Within r2SCAN+rVV10, Ti2Ru3In [P4/mmm, tetragonal] is found to have a volume per atom of 14.9 Å3/atom.
Within r2SCAN, CsRb5Au4I2 [C2] is found to have a volume per atom of 46.2 Å3/atom.
SrCa5Sb3At3 [Cm] (at 6 GPa) was studied in PET-MAD-S 1.6+D3(BJ) (machine-learned potential), where its volume per atom equals 30.8 Å3/atom.
Sn3Si4C3 [R3m, rhombohedral] ((0001) biaxial strain, ε = +2%) was studied in PBEsol, where its volume per atom equals 18.0 Å3/atom.
NaLi3TiS4 [P-43m, cubic] was studied in PET-OMat-S (machine-learned potential), where its volume per atom equals 23.2 Å3/atom.
Sc2C [P-3m1, trigonal] ((0001) biaxial strain, ε = +1%) was studied in HSE06, where its volume per atom equals 18.3 Å3/atom.
InAlSb2 [P-4m2, tetragonal] (external pressure of 3 GPa) was studied in PBEsol, where its volume per atom equals 30.0 Å3/atom.
InGa3P2Sb2 [Pm] (-1.5% uniaxial strain along [100]) was studied in r2SCAN, where its volume per atom equals 25.4 Å3/atom.
TiNi2In [Fm-3m] was studied in GAM, where its volume per atom equals 14.6 Å3/atom.
Cd2HgZnSe4 [Cm, monoclinic] was studied in r2SCAN, where its volume per atom equals 27.4 Å3/atom.
Within rVV10, ZrTiSe4 [P2/m] (-2% uniaxial strain along [010]) is found to have a volume per atom of 24.0 Å3/atom. Measurements on unstrained ZrTiSe4 (P2/m) find a volume of 23.13 Å³/atom (diffraction).
Sc2O [P63mc] was studied in MACE-MPA-0 (machine-learned potential), where its volume per atom equals 15.7 Å3/atom.